| crystal | space group | method | result | experiment |
|---|---|---|---|---|
| V₅S₄ | I4/m | DFT-LDA | energy of formation -1.11 eV/atom | - |
| Sr₂NiMoO₆ (strontium nickel molybdate) | I4/m | r²SCAN | energy of formation -2.53 eV/atom | formation enthalpy = -2418 kJ/mol (powder, 298.15 K, drop solution calorimetry) |
| CsLiP₂O₆ | I4̄2m | HSE | calculated band gap 6.64 eV | - |
| Li4CaMgO4 | P-3m1 | r²SCAN | energy of formation -2.38 eV/atom | - |
| Y₂Pd₂Pb | P4/mbm | GGA-PBE | net moment 0.00 μB/atom | - |
| Zr₂Tl₃Ge₂Te₂ | I4/mmm | r²SCAN | bulk modulus 46 GPa | - |
| NiAs-type PtSn | - | GGA-PBE | shear modulus 42.2 GPa; Young's modulus 114 GPa | - |
| RbMnF₄ | P2₁/c | a test of r2SCAN's magnetic order (no splitting calculated) | mean altermagnetic splitting in HSE06 0.000 eV | - |
| CsFeSe₂ | C2/c | r2SCAN+rVV10 | volume 31.8 Å³/atom | - |
| KWSbO₆ | F4̄3m | r²SCAN | calculated band gap 2.85 eV | - |
| LiV(PO4)(OH) | P-1 | r²SCAN | density 3.23 g/cm³; energy above competing phases -13 meV/atom; cohesive energy 5.26 eV/atom | - |
| FeAu₃Cl₆ | P3̄1m | r2SCAN+U+rVV10 | net moment 0.00 μB/atom | - |